PET-OMat-S+D3(BJ) (machine-learned potential) predicts that Cs₂KAu₃Br₆ (C2/m) has a heat of formation of -1.05 eV atom⁻¹.
PET-MAD-S 1.6 (machine-learned potential) predicts that HgBe4STe4 (R3m) (remark: without LO-TO splitting) has a highest-frequency Γ mode without LO–TO splitting of 567 cm⁻¹.
PET-MAD-S 1.6 (machine-learned potential) predicts that ordered Rh₃As₁.₅P₀.₅ (Fmm2) has a G_H of 36.66 GPa, a polycrystalline Young's modulus (Hill) of 103.3 GPa, a maximum zone-centre vibrational frequency of the computational cell of 407.2 cm⁻¹, a ν_VRH of 0.409, a polycrystalline longitudinal elastic wave velocity v_l of 4.968 km/s and a polycrystalline transverse sound velocity of 1.953 km/s.
r²SCAN gives RuNi₇ (Fm-3m) a magnetization M of 0.89 μB per atom.
LDA gives BaAg₂SiSTe₃ (Cm) a heat of formation of -0.59 eV atom⁻¹.
HSE12 gives In4GaPAs4 (R3m) a computed smallest direct gap of 0.742 eV.
PET-OMat-S (machine-learned potential) predicts that orthorhombic iron disulfide ((001) in-plane biaxial strain of +0.75%) has a volume of 13.7 Å³/atom. As measured, unstrained FeS2 (Pnnm) has a volume of 13.61 Å³/atom (diffraction).
PBE0 predicts that zinc germanate (Zn₂GeO₄) (Cmmm) (lattice fixed to that of Zn₂SnO₄) (remark: without LO-TO splitting) has a highest-frequency Γ mode without LO–TO splitting of 661 cm⁻¹. Measurements on unstrained Zn2GeO4 (R-3) find a highest zone-centre phonon of 802 cm⁻¹ (micro-Raman).
rVV10 predicts that OsInOCl₄ (C2/m) has a lowest optical phonon frequency at Γ (imaginary shown as negative) of 42.22 cm⁻¹.
r²SCAN predicts that BiCu₂Sn₄ (R-3m) has a lowest optical phonon frequency at Γ (imaginary shown as negative) of 41.92 cm⁻¹.
PET-MAD-S 1.6 (machine-learned potential) gives ordered Hg₀.₄Zn₀.₆S₀.₂Te₀.₈ (R3m) a G_H of 18.10 GPa, a polycrystalline Young's modulus (Hill) of 47.98 GPa, an elastic modulus C11 of 68.41 GPa, an elastic modulus C12 of 31.66 GPa, an elastic modulus C13 of 30.98 GPa and an elastic modulus C33 of 92.19 GPa.
GLLB-SC predicts that HfTiN₂S (I4mm) (remark: doubtful) has a CBM effective mass of 0.43 m_e.
TPSS predicts that LaRu₂GeP (I4mm) has a heat of formation of -0.88 eV atom⁻¹.
GGA-PBEsol gives ordered Mg₀.₇₅Zn₀.₂₅O (Pmm2) (under an applied pressure of 12 GPa) a lowest optical phonon frequency at Γ (imaginary shown as negative) of 69.24 cm⁻¹, a direction-averaged lattice contribution to the thermal conductivity at room temperature of 37.38 W/mK and a lattice thermal conductivity (κ_xx + κ_yy + κ_zz)/3 at room temperature with one isotope per element of 39.17 W/mK.
GGA-PBEsol predicts that Ir4Bi4TeSe3 (R3) has a lowest optical phonon frequency at Γ (imaginary shown as negative) of 74.96 cm⁻¹.
PET-MAD-S 1.6 (machine-learned potential) gives hafnium indium carbide MAX phase (P6₃/mmc) (under an applied pressure of 12 GPa) a volume of 16.1 Å³/atom.